When Be$_2$LiBO$_3$F$_2$ in R32, no. 155 is calculated with PBEsol (remark: doubtful), the harmonic mean of the directional hole effective masses is 2.207 m_0.
We ran revTPSS on MoLaMgRbO$_6$ in F-43m, no. 216 (remark: doubtful) and found that its harmonic mean of the directional hole effective masses is 1.591 m_0.
We ran r²SCAN+D3(BJ) on orthorhombic tridymite (SiO2) in C2221 (remark: doubtful) and found that its harmonic mean of the directional hole effective masses is 2.577 m_0.
When MgGeO3 in Cm (+1% uniaxial strain along [100], other dimensions held) is calculated with r2SCAN (remark: doubtful), the harmonic mean of the directional hole effective masses is 4.098 m_0.
We ran GFN1-xTB (tight binding) on ordered W$_{0.75}$Mo$_{0.25}$Se$_2$ in Pmm2, no. 25 ((010) biaxial strain, ε$_∥$ = +4.5%, ε$_⊥$ = 0) and found that its harmonic mean of the directional hole effective masses is 0.638 m_0, its energy difference ΔE with respect to the unstrained lattice is 43.04 meV per atom and its mean in-plane stress (negative in compression) is 7.373 GPa.
When HfGeO$_4$ in P-4m2, no. 115 is calculated with PBE (remark: doubtful), the harmonic mean of the directional hole effective masses is 1.668 m_0.
When ordered Si$_{2.5}$Ge$_{0.5}$C$_2$ in I-4, no. 82 is calculated with PBE, the harmonic mean of the directional hole effective masses is 0.637 m_0, the VRH shear modulus G is 139.3 GPa, the Hill-averaged Young's modulus is 327.1 GPa, the elastic constant C$_{11}$ is 322.7 GPa and the elastic constant C$_{12}$ is 74.03 GPa.
We ran PBE on ordered Sn$_{0.75}$Si$_{0.25}$O$_2$ in Immm, no. 71 ((001) biaxial strain, ε$_∥$ = +2.25%, ε$_⊥$ = 0) (remark: doubtful: the gap is so narrow that the bands may be inverted) and found that its harmonic mean of the directional hole effective masses is 1.558 m_0.
We ran WC on Ge$_2$Bi$_2$SeTe$_4$ in Cm, no. 8 (under biaxial strain of +1% in the (001) plane) (remark: doubtful: the gap is so narrow that the bands may be inverted) and found that its harmonic mean of the directional hole effective masses is 0.113 m_0.
We ran PBE on Al$_2$ZnGeN$_4$ in Pm, no. 6 and found that its harmonic mean of the directional hole effective masses is 0.717 m_0.
We ran PBEsol on GeSi$_5$C$_5$Sn in R3, no. 146 (under biaxial strain of +1% in the (0001) plane) and found that its harmonic mean of the directional hole effective masses is 0.622 m_0, its energy difference ΔE with respect to the unstrained lattice is 3.440 meV per atom and its mean in-plane stress (negative in compression) is 4.213 GPa.
We ran r2SCAN on AlYO$_3$ in Cm, no. 8 (remark: doubtful) and found that its harmonic mean of the directional hole effective masses is 1.018 m_0.
We ran mBJ on YLuAl2O6 in P-3m1 and found that its harmonic mean of the directional hole effective masses is 1.764 m_0.
We ran r2SCAN on Mg$_3$SeTe$_2$ in Imm2, no. 44 and found that its harmonic mean of the directional hole effective masses is 0.769 m_0.
When SnCdO$_3$ in C2/m, no. 12 (under biaxial strain of -3% in the (001) plane) is calculated with LAK (remark: doubtful), the harmonic mean of the directional hole effective masses is 4.210 m_0.
We ran PBE+D3(BJ) on rock-salt ZnO in Fm-3m (+1.6% biaxial strain in the (001) plane) and found that its harmonic mean of the directional hole effective masses is 0.759 m_0, its energy difference ΔE with respect to the unstrained lattice is 3.124 meV per atom and its mean in-plane stress (negative in compression) is 3.025 GPa. As measured, unstrained ZnO (P63mc) has a hole mass of 0.59 m_e (overall value).
We ran AM05 on ordered Mg$_{0.2}$Zn$_{0.8}$S$_{0.6}$Se$_{0.4}$ in R3m, no. 160 and found that its harmonic mean of the directional hole effective masses is 0.401 m_0.
When InAlN2 in P3m1 (+3% uniaxial strain along [0001], other dimensions held) is calculated with r2SCAN, the harmonic mean of the directional hole effective masses is 0.441 m_0.
When Ba2ScNbO6 in P4/mmm (+3% uniaxial strain along [110]) is calculated with r2SCAN (remark: doubtful: two programs disagree under PBEsol), the harmonic mean of the directional hole effective masses is 1.672 m_0.
When ordered WS$_{1.75}$Se$_{0.25}$ in P3m1, no. 156 ([11-20] axis strained uniaxially by -1%) is calculated with GFN1-xTB (tight binding) (remark: doubtful: it relaxed to a cell whose proportions differ from the given one's by over 8%), the harmonic mean of the directional hole effective masses is 0.777 m_0, the energy difference ΔE with respect to the unstrained lattice is 1.080 meV per atom and the uniaxial stress (tension positive) is -2.034 GPa.
When LiLa2RuO6 in P21/c (-2.25% biaxial strain in the (010) plane) is calculated with vdW-DF2, the harmonic mean of the directional hole effective masses is 2.322 m_0 and the largest local magnetic moment (spin contribution) is 1.784 μ_B. As measured, unstrained LiLa2RuO6 (P21/c) has an ordered moment of 2.2 μB (for Ru, give or take 0.2, by neutron diffraction).
We ran LDA on ordered W$_{0.5}$Mo$_{0.5}$Te$_2$ in P-3m1, no. 164 (remark: doubtful) and found that its harmonic mean of the directional hole effective masses is 0.566 m_0.
When MoSeTe in P-6m2, no. 187 is calculated with PBE+D3(BJ), the harmonic mean of the directional hole effective masses is 0.792 m_0.
When ordered PbZr$_{0.5}$Ti$_{0.5}$O$_3$ in P4mm, no. 99 ((110) biaxial strain, ε$_∥$ = +2.4%, ε$_⊥$ = 0) is calculated with PBEsol, the harmonic mean of the directional hole effective masses is 0.564 m_0, the energy difference ΔE with respect to the unstrained lattice is 10.86 meV per atom and the mean in-plane stress (negative in compression) is 5.436 GPa.